Calculated properties

We ran r2SCAN+U+rVV10 on TiLiCl<sub>3</sub> in R32, no. 155 and found that its cell volume per atom is 20.4 Å³/atom. When ZrLi<sub>2</sub>Br<sub>4</sub>Cl<sub>2</sub> in C2/c, no. 15 is calculated with r2SCAN, the cell volume per atom is 27.0 Å³/atom. We ran r2SCAN on Zn<sub>7</sub>Ag<sub>2</sub>Ca<sub>9</sub> in Pmmm, no. 47 and found that its cell volume per atom is 28.6 Å³/atom. When Be<sub>2</sub>NiCo in Fm-3m, no. 225 is calculated with PBE, the cell volume per atom is 8.8 Å³/atom. We ran r2SCAN+rVV10 on Sr2(HSO4)2(SO4) in P-1 and found that its cell volume per atom is 12.1 Å³/atom. When Nb<sub>2</sub>ZrH<sub>4</sub> in Fd-3m, no. 227 is calculated with r2SCAN, the cell volume per atom is 10.2 Å³/atom. We ran r2SCAN+U on Fe<sub>2</sub>OF<sub>4</sub> in Cc, no. 9 and found that its cell volume per atom is 11.3 Å³/atom. We ran r2SCAN on VGdB<sub>4</sub> in Cmmm, no. 65 and found that its cell volume per atom is 10.2 Å³/atom. We ran r2SCAN on TiPbGeO<sub>5</sub> in Fmmm, no. 69 and found that its cell volume per atom is 15.1 Å³/atom. When CuCl<sub>2</sub> in P2<sub>1</sub>/c, no. 14 is calculated with r2SCAN+rVV10, the cell volume per atom is 20.5 Å³/atom. As measured, CuCl2 (C2/m) has a volume of 21.92 Å³/atom (diffraction). When CdIBr in P3m1, no. 156 is calculated with PBE, the cell volume per atom is 38.2 Å³/atom. When SnFeCsSe<sub>3</sub> in Fmmm, no. 69 is calculated with r2SCAN+rVV10, the cell volume per atom is 30.5 Å³/atom. When FeTlS<sub>2</sub> in Ima2, no. 46 is calculated with HSE06, the cell volume per atom is 25.7 Å³/atom. When FeTlS2 (C2/m) is measured, the volume is 23.69 Å³/atom (diffraction). We ran r2SCAN+rVV10 on ordered BaTe<sub>0.5</sub>Se<sub>1.5</sub> in Pc, no. 7 and found that its cell volume per atom is 34.8 Å³/atom. When CaGeF<sub>6</sub> in R-3, no. 148 is calculated with r2SCAN, the cell volume per atom is 14.4 Å³/atom. We ran r2SCAN on Ce2NiGe6 in C2/m and found that its cell volume per atom is 20.1 Å³/atom. We ran PBE on CdB<sub>2</sub>S<sub>4</sub> in I-4, no. 82 and found that its cell volume per atom is 17.4 Å³/atom. When Sr3P2S8 in P-3 is calculated with r2SCAN, the cell volume per atom is 24.0 Å³/atom. When ReCuO<sub>4</sub> in P-1, no. 2 (spin-unpolarized) is calculated with r2SCAN, the cell volume per atom is 33.3 Å³/atom. When Na<sub>2</sub>Se<sub>2</sub> in P6<sub>3</sub>/mmc, no. 194 is calculated with r2SCAN+rVV10, the cell volume per atom is 24.6 Å³/atom. When Ag2Se in P212121 is calculated with r2SCAN+rVV10, the cell volume per atom is 19.6 Å³/atom. When it is measured, the volume is 19.80 Å³/atom (diffraction). When BaGe<sub>2</sub>SeS<sub>4</sub> in C2, no. 5 is calculated with r2SCANh, the cell volume per atom is 26.2 Å³/atom. When AlBi2S4Br in No. 12 is calculated with HSE06+D3, the cell volume per atom is 22.3 Å³/atom. We ran PBE on BaLiSb in P-6m2, no. 187 and found that its cell volume per atom is 32.2 Å³/atom. In experiments on BaLiSb (P63/mmc), the volume is 31.22 Å³/atom (293 K, diffraction). When Be<sub>2</sub>RbF<sub>5</sub> in P321, no. 150 is calculated with r2SCAN+rVV10, the cell volume per atom is 13.8 Å³/atom. In experiments on Be2RbF5 (P1), the volume is 14.31 Å³/atom (diffraction). When Re<sub>2</sub>SiAs<sub>2</sub> in P-4c2, no. 116 is calculated with r2SCAN+rVV10, the cell volume per atom is 15.2 Å³/atom. We ran r2SCAN on SnLi<sub>4</sub>S<sub>4</sub> in I4<sub>1</sub>/amd, no. 141 and found that its cell volume per atom is 19.4 Å³/atom. We ran r2SCAN on Cr<sub>2</sub>VB<sub>2</sub> in Cmmm, no. 65 and found that its cell volume per atom is 9.1 Å³/atom. When RbO<sub>4</sub> in I422, no. 97 is calculated with r2SCAN, the cell volume per atom is 21.3 Å³/atom. When S<sub>4</sub>F<sub>5</sub>N<sub>3</sub> in P1, no. 1 is calculated with r2SCAN+rVV10, the cell volume per atom is 15.8 Å³/atom. When Y<sub>2</sub>O<sub>2</sub>Se in I4/mmm, no. 139 is calculated with r2SCANh, the cell volume per atom is 17.6 Å³/atom. When Ir<sub>2</sub>CrMnO<sub>5</sub>F<sub>3</sub> in Pca2<sub>1</sub>, no. 29 is calculated with r2SCAN+U, the cell volume per atom is 11.0 Å³/atom.